Simulation summary

Crystal	Space group	Case	Functional	Result	expt.
ScInZr₂N₄	R3m	-	DFT (r2SCAN)	unit-cell edge length a 3.251 angstrom; lattice parameter c 31.72 angstrom	-
Al₂B₃N₂P₃	Cm	-	DFT (LDA)	unit-cell edge length a 19.30 angstrom; lattice parameter b 3.004 angstrom; lattice parameter c 4.096 angstrom; calculated density 2.958 g/cm3; nearest-neighbor distance averaged over all atoms 1.764 angstrom; β angle of the conventional unit cell 101.4 degrees	-
α-quartz GeO₂	-	Al substitutional on Ge (AlGe), 11.1% Al	DFT-PBEsol	unit-cell edge length a 5.003 angstrom; lattice parameter c 5.700 angstrom; mean distance between the dopant and its 4 nearest neighbours 1.765 angstrom; ΔV/V (per-atom volumes) 1.042 %	-
Y3Sc2AlN6	P3m1	Ti substituting for Sc (site 2 of 2), 1 in 6	DFT-PBE	unit-cell edge length a 3.282 angstrom; lattice parameter c 16.00 angstrom; mean distance between the dopant and its 6 nearest neighbours 2.206 angstrom; ΔV/V (per-atom volumes) -1.362 %	-
HfZrN2	P-3m1	-	DFT (LDA)	unit-cell edge length a 3.122 angstrom; lattice parameter c 10.77 angstrom	-
TaRuCoAl	P4mm	-	DFT-PBE	unit-cell edge length a 3.107 angstrom; lattice parameter c 5.843 angstrom; calculated density 10.83 g/cm3; nearest-neighbor distance averaged over all atoms 2.619 angstrom; minimum interatomic distance 2.608 angstrom	-
Ir3Rh	I4/mmm	-	DFT-PBEsol	unit-cell edge length a 3.818 angstrom; lattice parameter c 7.641 angstrom; calculated density 20.27 g/cm3; nearest-neighbor distance averaged over all atoms 2.700 angstrom; minimum interatomic distance 2.700 angstrom	-
HfTiSi₄	Amm2	-	DFT-PBE	unit-cell edge length a 3.617 angstrom; lattice parameter b 3.613 angstrom; lattice parameter c 14.13 angstrom; calculated density 6.093 g/cm3; nearest-neighbor distance averaged over all atoms 2.537 angstrom; minimum interatomic distance 2.408 angstrom	-
MgZn2Te3	P3m1	P substituting for Te (next to 1 Mg and 3 Zn), 8.33% P	DFT (r2SCAN)	unit-cell edge length a 4.351 angstrom; lattice parameter c 10.72 angstrom; mean distance between the dopant and its 4 nearest neighbours 2.389 angstrom; ΔV/V (per-atom volumes) -3.059 %	-
SnSi₃Ge₄	Pmm2	As substitutional on Ge (AsGe) (next to 2 Si and 2 Sn), 1 in 16	DFT-PBEsol	unit-cell edge length a 4.000 angstrom; lattice parameter b 8.100 angstrom; lattice parameter c 5.683 angstrom; mean distance between the dopant and its 4 nearest neighbours 2.545 angstrom; ΔV/V (per-atom volumes) 0.140 %	-
YNbO4	P2/c	Pb substituting for Y, 1 in 4	DFT-PBEsol	unit-cell edge length a 5.118 angstrom; lattice parameter b 5.468 angstrom; lattice parameter c 5.285 angstrom; mean distance between the dopant and its 8 nearest neighbours 2.417 angstrom; ΔV/V (per-atom volumes) 2.026 %	-
W₄S₇Se	Cm	P substitutional on S (PS) (site 4 of 7), 1 in 14	PBE+D3(BJ)	unit-cell edge length a 24.72 angstrom; lattice parameter b 3.180 angstrom; lattice parameter c 5.505 angstrom; mean distance between the dopant and its 3 nearest neighbours 2.421 angstrom; ΔV/V (per-atom volumes) -0.794 %	-
SnGe₃Si₂N₈	Pm	Bi substitutional on Ge (BiGe) (site 3 of 3), 1 in 6	DFT-PBEsol	unit-cell edge length a 7.894 angstrom; lattice parameter b 3.126 angstrom; lattice parameter c 7.898 angstrom; mean distance between the dopant and its 4 nearest neighbours 2.161 angstrom; ΔV/V (per-atom volumes) 2.708 %	-
VMo₃N₄	P3̄m1	F substitutional on N (F_N) (next to 6 Mo), under -1% of biaxial strain in the (0001) plane, 6.25% F	DFT-PBEsol	unit-cell edge length a 2.787 angstrom; lattice parameter c 11.27 angstrom; mean distance between the dopant and its 6 nearest neighbours 2.302 angstrom; ΔV/V (per-atom volumes) 1.231 %	-
B1 RbF	-	-	DFT-PBE	unit-cell edge length a 5.737 angstrom; calculated density 3.675 g/cm3; nearest-neighbor distance averaged over all atoms 2.868 angstrom; minimum interatomic distance 2.868 angstrom	a = 5.64 Å (cF8), density 3.844 g/cm³ (NaCl structure, 298 K, X-ray density, X-ray diffraction)
GeSi₃	P4̄m2	-	DFT-PBEsol	unit-cell edge length a 3.889 angstrom; lattice parameter c 5.490 angstrom	-
GeSi₂N₄	Imma	-	DFT (r2SCAN)	unit-cell edge length a 5.574 angstrom; lattice parameter b 5.594 angstrom; lattice parameter c 7.897 angstrom	-
delta-GaSe	P6₃mc	-	PBE+D3(BJ)	unit-cell edge length a 3.779 angstrom; lattice parameter c 31.86 angstrom	a = 3.755, c = 31.99 Å (4-layer polytype, crystal structure determination)
DyLaRu₆B₄	P6/mmm	-	DFT-PBE	unit-cell edge length a 5.554 angstrom; lattice parameter c 6.049 angstrom; calculated density 9.773 g/cm3; nearest-neighbor distance averaged over all atoms 2.335 angstrom; average bond length from B to its 6 closest atoms 2.204 angstrom	-
GaAl₄P₄As	Cm	-	DFT-PBE	unit-cell edge length a 13.02 angstrom; lattice parameter b 3.928 angstrom; lattice parameter c 9.613 angstrom; calculated density 2.925 g/cm3; nearest-neighbor distance averaged over all atoms 2.393 angstrom; β angle of the conventional unit cell 119.6 degrees	-
SiGe	Cm	As substituting for Ge (next to 3 Ge and 1 Si), under -1% of biaxial strain in the (10-10) plane ({211} on the underlying cubic axes), 16.7% As	DFT-PBEsol	unit-cell edge length a 6.879 angstrom; lattice parameter b 3.892 angstrom; lattice parameter c 9.521 angstrom; mean distance between the dopant and its 4 nearest neighbours 2.436 angstrom; ΔV/V (per-atom volumes) 0.813 %	-
Hf₂GeSiO₈	I4̄m2	-	DFT-PBEsol	unit-cell edge length a 6.633 angstrom; lattice parameter c 6.105 angstrom	-
CaBe₂As₂	P3̄m1	-	DFT (LDA)	unit-cell edge length a 3.815 angstrom; lattice parameter c 6.659 angstrom; calculated density 4.115 g/cm3; nearest-neighbor distance averaged over all atoms 2.410 angstrom; minimum interatomic distance 2.293 angstrom	a = 3.876 Å (Guinier powder X-ray diffraction)
Al₂Cu	P3̄m1	Mn substitutional on Cu (MnCu), 1 in 9	DFT (r2SCAN)	unit-cell edge length a 2.817 angstrom; lattice parameter c 6.252 angstrom; mean distance between the dopant and its 12 nearest neighbours 2.708 angstrom; ΔV/V (per-atom volumes) 0.361 %	-